Computed values

When Rb$_{2}$TeO$_{3}$ [C2/m, No. 12] is calculated with HSE06@PBE, the calculated bandgap energy is 4.83 eV. When In$_{3}$Al$_{2}$P$_{4}$Sb [P1, No. 1] (using the In$_{3}$Al$_{2}$As$_{4}$Sb cell parameters) is calculated with HSE06, the calculated bandgap energy is 1.10 eV. When Mn$_{3}$Co$_{3}$Ga$_{2}$N$_{2}$ (manganese cobalt gallium nitride) [Pmmm, No. 47] (biaxially strained by -3% in the (100) plane) is calculated with PBEsol, the calculated bandgap energy is 0.00 eV. When PbZnSeTe [P3m1, No. 156] is calculated with LDA, the calculated bandgap energy is 0.56 eV. We ran PBE on CuPt-ordered In$_{0.5}$Ga$_{0.5}$As [R3m, No. 160] (biaxially strained by -0.5% in the (0001) plane) and found that its calculated bandgap energy is 0.00 eV. In the lab, unstrained In0.5Ga0.5As (alloy, F-43m) shows a band gap of 0.81 eV. When NbCl2Br2 [Cm] (at 3 GPa) is calculated with HSE06@PBE, the calculated bandgap energy is 1.63 eV. We ran SCAN on SbBN$_{2}$ [Cmm2, No. 35] and found that its calculated bandgap energy is 0.00 eV. When ScAlN2O8 [C2] (on the lattice of GaAlN2O8) is calculated with revPBE, the calculated bandgap energy is 3.81 eV. We ran LDA on WHf3Se2Te6 [P3m1] and found that its calculated bandgap energy is 0.00 eV. When cubic Li$_{3}$Bi (under uniaxial strain of -2.25% in the [111] direction, other dimensions fixed) is calculated with GW (G₀W₀@PBE), the calculated bandgap energy is 0.90 eV. As measured, unstrained Li3Bi (Fm-3m) has a band gap of 0.7 eV (thermal gap). When ordered GaP$_{0.5}$As$_{0.5}$ [P3m1, No. 156] (under an applied pressure of 1.5 GPa) is calculated with HSE06@PBE, the calculated bandgap energy is 1.68 eV. Experimentally, GaP0.5As0.5 (alloy, F-43m) at ambient pressure has a band gap of 2.0 eV (300 K). When Cd$_{2}$ZnI$_{6}$ (cadmium zinc iodide) [P-3m1, No. 164] is calculated with LDA, the calculated bandgap energy is 1.57 eV. When MgCd$_{2}$SeTe$_{2}$ [P3m1, No. 156] (uniaxial strain ε = -0.8% along [1-100]) is calculated with HSE06@PBE, the calculated bandgap energy is 1.59 eV. We ran PBEsol on TiSiO$_{4}$ [F-43m, No. 216] and found that its calculated bandgap energy is 4.06 eV. We ran HSEsol on Hf₂ZrGeS₈ [P4̄2m] (P = 5 GPa) and found that its calculated bandgap energy is 1.43 eV. When ordered AlP$_{0.25}$As$_{0.75}$ [Amm2, No. 38] (+1.8% shear, axes [001] and [010]) is calculated with PBEsol, the calculated bandgap energy is 1.11 eV.